First-principles data

Crystal & Space group & Functional & Result & expt. \\
\hline
tetragonal SrMnGe & No. 129 & PBE & maximum magnetic moment on an individual atom 3.49 Bohr magnetons; saturation magnetisation μ_0M_s 0.00 T; absolute value of the spin polarization at E_F 0.0 %; magnetic energy difference ΔE = E_other − E_FM (lowest-energy other order) -182 meV per magnetic atom & ordered moment 3.29 μB (for Mn, at a low temperature, by neutron diffraction) \\
LiRuO2F2 & I41md & r²SCAN & maximum magnetic moment on an individual atom 1.11 Bohr magnetons; saturation magnetisation μ_0M_s 0.00 T; magnetic energy difference ΔE = E_other − E_FM (lowest-energy other order) -104 meV per magnetic atom & - \\
orthorhombic Rb₂PbO₃ & No. 36 & r²SCAN & ρ_calc 5.77 g/cc; energy relative to competing phases -43 meV per atom; cohesive energy 3.49 eV atom⁻¹ & Rb2PbO3 (Pnma): density 5.69 g/cm³ (directly measured, not X-ray density) \\
monoclinic LiMg₂AlTe₄ & No. 7 & HSE06 & computed smallest direct gap 3.07 eV; computed band-gap energy (incl. SOC) 2.80 eV; ρ_calc 3.87 g/cc; energy relative to competing phases 6 meV per atom & - \\
orthorhombic KMnO₂ & No. 31 & r2SCAN+U+rVV10 & formation enthalpy -1.97 eV atom⁻¹ & - \\
CoCrO3 & R3c & r2SCAN+U & formation enthalpy -1.75 eV atom⁻¹ & - \\
Ba2MnTiO6 & R3m & r²SCAN & modulus of rigidity (G) 72 GPa; elastic modulus (E) 183 GPa & - \\
Tc2FeSi & Fm-3m & PBE & cell volume per atom 13.0 Å^3/atom & - \\